Simulation summary

r2SCAN run on tetragonal Bi2MgLi3 (No. 122) finished: V/N = 24.2 Å³ per atom
r2SCAN run on orthorhombic KCsTe (No. 61) finished: V/N = 45.3 Å³ per atom
r2SCAN+rVV10 run on monoclinic silver orthovanadate (No. 15) finished: V/N = 14.1 Å³ per atom [experiment: volume = 14.58 Å³/atom (100 K, diffraction)]
r2SCAN run on Mo3Re2C4 (R3m) finished: V/N = 10.8 Å³ per atom
r2SCAN+rVV10 run on trigonal Cu3CsSe2 (No. 164) finished: V/N = 28.5 Å³ per atom
r2SCAN+U run on orthorhombic manganese(IV) oxyhydroxide (No. 40) finished: V/N = 8.4 Å³ per atom
PBEsol run on CuPt5O8 (P-4m2) finished: V/N = 12.1 Å³ per atom
r2SCAN run on Th2H2Se (P-3m1) finished: V/N = 18.8 Å³ per atom
r2SCAN run on cubic Ru3TiB (No. 221) finished: V/N = 13.1 Å³ per atom
r2SCAN run on rhombohedral TaCs3Te4 (No. 161) finished: V/N = 49.0 Å³ per atom
r2SCAN run on cubic Tc3Ge (No. 221), spin-restricted finished: V/N = 14.2 Å³ per atom
r2SCAN+rVV10 run on tetragonal Cd3K2Te4 (No. 132) finished: V/N = 34.4 Å³ per atom
r2SCAN+rVV10 run on Rb2Pt3Te4 (Fddd) finished: V/N = 31.0 Å³ per atom
r2SCAN+U run on tetragonal cobalt trifluoride (No. 127) finished: V/N = 13.8 Å³ per atom [experiment: CoF3 (R-3c): volume = 12.09 Å³/atom (diffraction)]
r2SCAN run on orthorhombic CuLuSrSe3 (No. 63) finished: V/N = 23.8 Å³ per atom
r2SCAN run on cubic TaPaBaO6 (No. 216) finished: V/N = 16.1 Å³ per atom